Calculated properties

W2ReS5Se (space group Cm), sheet, 1 layer; SOGGA (remark: doubtful); workfunction: 4.14 eV
Ba3SnCl2, (010)-cut slab, roughly 10 angstroms thick, using the ordered phase's crystallographic axes, outermost barium atoms replaced by strontium; BLYP; workfunction: 1.61 eV
Au3GeSb (space group P-1), (010) surface, 12.4 Å film; vdW-DF2; workfunction: 4.84 eV
Ca2GaAl2 (space group C2/m), (010) facet, 8.9-Å-thick slab; DFT-PBEsol; workfunction: 3.52 eV
Ti4AgZn (space group P4/mmm), (110) facet, 8.3-Å-thick slab; DFT-PBEsol; workfunction: 4.16 eV
GdPdSb2 (space group P4/nmm), (101) facet, 8.0-Å-thick slab; hybrid DFT (HSE06); workfunction: 4.49 eV
BaSr3Pd (space group I4mm), (100) facet, 12.1-Å-thick slab; r2SCAN+SOC; workfunction: 2.48 eV
ordered Sc0.75In0.25N (space group Pmmn), (001) facet, 12.7-Å-thick slab; DFT-PBEsol; workfunction: 4.42 eV
La8Zn (space group I4/mmm), (110) facet, 7.5-Å-thick slab; DFT-PBEsol; workfunction: 2.98 eV
NbWS3Se, ultrathin sheet; hybrid DFT (HSE06) (remark: doubtful); workfunction: 6.07 eV
D024 TiPt3 (space group P63/mmc), (0001) facet, 4.5-Å-thick slab; vdW-DF3-opt1; workfunction: 5.64 eV [lab value: TiPt3 (Pm-3m): work function = 5.02 eV (single crystal, (111) face, ultraviolet photoelectron spectroscopy)]
MgY2Cu2 (space group P4/mbm), (100) facet, 3.8-Å-thick slab; HISS+SOC; workfunction: 3.02 eV
Mg4VO5 (space group I4/m), (001) facet, 8.5-Å-thick slab; DFT-PBEsol (remark: not the ground state); workfunction: 1.80 eV
ordered HfSe1.2Te0.8 (space group Cm), ultrathin sheet, 1L; DFT (LDA); workfunction: 5.18 eV
CoPS (space group P21/c), (010) surface, 13.4 Å film; DFT-PBEsol; workfunction: 4.95 eV
YAg8 (space group I4/mmm), (110) facet, 12.4-Å-thick slab; DFT-PBEsol; workfunction: 4.25 eV
Hf3MoRu2 (space group P4/mmm), (110) facet, 4.5-Å-thick slab; r2SCAN+SOC; workfunction: 3.92 eV
Ta2MoN3 (space group P-6m2), (11-20) surface, 5.8 Å film; HISS; workfunction: 4.69 eV
CoNiInSb (space group P21), (100) facet, 19.4-Å-thick slab; DFT (r2SCAN); workfunction: 4.44 eV
Sr2PdAg (space group P4/mmm), (110) facet, 10.6-Å-thick slab; hybrid DFT (HSE06); workfunction: 2.51 eV
Sc3CF3 (space group R-3), ultrathin sheet, 2-layer slab; rVV10; workfunction: 3.63 eV
MoRhCo2 (space group P3m1), (11-20) facet, 5.3-Å-thick slab; DFT-PBEsol; workfunction: 4.44 eV
KOsOCl4, ultrathin sheet; DFT-PBEsol; workfunction: 6.64 eV
CaFeNiSi2 (space group I-4m2), (100) facet, 9.7-Å-thick slab; DFT (r2SCAN) (remark: doubtful); workfunction: 3.97 eV
nickel disilicide (NiSi2) (space group Fm-3m), (311) facet, 4.9-Å-thick slab; hybrid DFT (HSE06); workfunction: 4.84 eV [lab value: NiSi2 (Fm-3m): work function = 5.03 eV]
IrSbAs (space group P21/c), (001) facet, 11.7-Å-thick slab; DFT-PBEsol; workfunction: 4.65 eV
Sc2RuZn4 (space group P4/nmm), (100) surface, 16.7 Å film; DFT (r2SCAN); workfunction: 4.08 eV
IrZn8, (100)-cut slab, slab thickness ca. 8 Å, Miller indices {110} in the underlying cubic lattice, Ag substitution at the outermost Zn positions; HISS+SOC; workfunction: 4.16 eV
Sc2O (space group P-3m1), (11-20) facet, 6.4-Å-thick slab; DFT (r2SCAN); workfunction: 3.23 eV
PtSn4 (space group P4/nbm), (101) surface, 8.5 Å film; DFT-PBEsol; workfunction: 4.23 eV [lab value: PtSn4 (orthorhombic PtSn4, Ccce): work function = 4.7 eV (film, (010) face, photoemission secondary electron cut-off)]
ordered HfS1.5Se0.5, V_S[0] (site 3 of 6) in a sheet, simulation box of 36 atoms; DFT-PBEsol (remark: doubtful); workfunction: 4.88 eV
rhombohedral polonium, (10-10) facet, 9.6-Å-thick slab; hybrid DFT (HSE06) (remark: doubtful); workfunction: 4.64 eV